Calculated properties

Compound & Space group & Case & Functional & Remark & Result & measured \\
\hline
LuRuB2 & Pnma & - & DFT-PBEsol & - & cell volume per atom 12 Å^3/atom & volume 11.93 Å³/atom (diffraction) \\
Cd₃SbO₄(BO₃) & Pna2₁, no. 33 & - & DD-r²SCANH with spin-orbit coupling & - & computed electronic band gap 3.8 eV & - \\
Sc2Ge2O7 & Fd-3m & - & DFT-HSE06 & - & computed direct band gap 5.71 eV & - \\
BiMg2VO6 & Cmcm & - & G₀W₀@r²SCAN (with r²SCAN's spin-orbit coupling added) & - & smallest vertical gap minus band gap by single-shot GW including spin-orbit effects 0.06 eV & - \\
Pt₄Cu (121) surface & I4/m, no. 87 & - & DFT-r2SCAN & - & adsorption energy E_ads of H at the r2SCAN level -0.58 eV; CO adsorption energy (r2SCAN) -2.026 eV; E_ads(H) − E_ads(CO) (r²SCAN) 1.45 eV & - \\
CdI2-type vanadium diiodide (0001) surface & P-3m1, no. 164 & - & r²SCAN+rVV10 & - & surface energy σ 0.1 J/m^2 & - \\
LaP₇ & P2₁/c, no. 14 & point defect Ge_P & the study of a defect (r²SCAN, against HSE06's band edges) & - & defect formation enthalpy at mid-gap E_F under the growth conditions most favourable to the defect 0.71 eV & - \\
YSb₁₅Br₄₈ (11-1) surface & Cm, no. 8 & - & r²SCAN+rVV10 & - & surface energy σ 0.2 J/m^2 & - \\
Th₅Si₄ (302) surface & P4₁2₁2, no. 92 & - & DFT-r2SCAN & perhaps lowered by a distortion & surface energy σ 1.3 J/m^2 & - \\
thallium(I) arsenate & P6₃, no. 173 & - & DFT-HSE06 & - & computed electronic band gap 3.4 eV & - \\
Nb₁₀C₇ (10-1) surface & C2/m, no. 12 & - & DFT-r2SCAN & - & surface energy σ 2.2 J/m^2 & - \\
Li2AuGa & F-43m & (110) surface & DFT-r2SCAN & - & surface energy σ 0.9 J/m^2 & - \\
TaSi & Immm, no. 71 & temperature: 1600 & PET-MAD corrected by r²SCAN & - & CTE anisotropy Δα (max − min over a, b and c) between 300 K and 1600 K, from MD using a DFT-corrected force field 15.3 10⁻⁶/K & - \\
Ga₂SnTe (110) surface & I-42d, no. 122 & - & DFT-r2SCAN & on (110), next to Ga & dissociation barrier of adsorbed CH₄ (r2SCAN) 1.97 eV; E_a(CH₄(g) dissociative adsorption, r2SCAN) 1.887 eV; CH₄ dissociation TS energy (r2SCAN) 1.89 eV & - \\
Ti₄AlN₂ & Cmcm, no. 63 & point defect Vac_N⁰ & DFT-r2SCAN & - & change in net magnetic moment per vacancy 0.00 μB & - \\
PdHf14ZrO32 & P1 & - & DFT-r2SCAN & - & total magnetic moment per atom 0.0 μB per atom & - \\
AuInO2 & P63/mmc & - & DFT-r2SCAN & - & mass density 9.68 g cm⁻³; energy above the convex hull of competing phases 26 meV atom⁻¹; cohesive energy E_c 4.05 eV atom⁻¹ & - \\
Sr₁₅MgNb₈O₂₄N₈ & Cm, no. 8 & - & G0W0 with spin-orbit coupling & - & computed electronic band gap 1.8 eV & - \\
CsPO3 & Pnma & - & DFT-r2SCAN & - & ΔH_f -2.4 eV atom⁻¹ & CsPO3 (P21/c): formation enthalpy -1241 kJ/mol (298.15 K, National Bureau of Standards evaluation) \\
YNi4Zn8 & I4/mmm & - & DFT-r2SCAN & - & cell volume per atom 14 Å^3/atom & - \\
PrMnO4 & I41/amd & (100) surface & r²SCAN+rVV10 & 4f levels left out & electron affinity χ from a semilocal functional 4.65 eV; semilocal ionization energy 6.23 eV & - \\
Sn₃GeTe₄ & R3m, no. 160 & - & r²SCAN+rVV10 & - & computed direct band gap 0.24 eV & - \\
cesium zinc phosphate & Pna2₁, no. 33 & - & DFT-HSE06 & - & computed electronic band gap 6.1 eV & - \\
Co₂GaSn & Fm-3m, no. 225 & - & DFT-r2SCAN & - & cell volume per atom 13 Å^3/atom & - \\